According to r²SCAN+rVV10, Ir₄Pd₅ (I4/mmm) has a volume per atom of 14 Å³/atom. According to MACE-MPA-0 (machine-learned potential), Mn₂FePtNi₄ (P-1) has a volume per atom of 12 Å³/atom. According to PBEsol, ZrCu₂Zn (Fm-3m) has a volume per atom of 14 Å³/atom. When it is measured, the volume is 14.75 Å³/atom (diffraction). According to HSE06, YInIr₂O₇ (Imma) has a volume per atom of 11 Å³/atom. At the vdW-DF3-opt1 level, Ca₂PdAu (Cmmm) shows a volume per atom of 22 Å³/atom. According to r²SCAN, Y4CoCuS2 (Pm) has a volume per atom of 21 Å³/atom. According to SevenNet-l3i5 (machine-learned potential), MoSi2-type Au₂Al (I4/mmm) has a volume per atom of 17 Å³/atom. According to PBEsol, Co4NiAg3 (Cmmm) has a volume per atom of 13 Å³/atom. At the PBEsol level, LaOs₂Ga₂C (P4/mmm) shows a volume per atom of 16 Å³/atom. According to SCAN+rVV10, LuSeH (P-6m2) has a volume per atom of 15 Å³/atom. At the PET-OMat-S (machine-learned potential) level, Sc4FeIn3 (P4/mmm) shows a volume per atom of 21 Å³/atom. According to PET-OMat-S (machine-learned potential), In3Ga2As4Sb (Cm) has a volume per atom of 28 Å³/atom. At the PBEsol level, Ag₆SbAsO₈ (P23) shows a volume per atom of 15 Å³/atom. According to MACE-MPA-0+D3(BJ) (machine-learned potential), Na₃BiO₄ (I4/mmm) has a volume per atom of 13 Å³/atom. When Na3BiO4 (P2/c) is measured, the volume is 13.08 Å³/atom (diffraction). According to PET-OMAD-S (machine-learned potential), Zn5CdS5Se (P2) has a volume per atom of 21 Å³/atom. According to r²SCAN+rVV10, In₈Ga₄Sb₅P₇ (C2) has a volume per atom of 27 Å³/atom.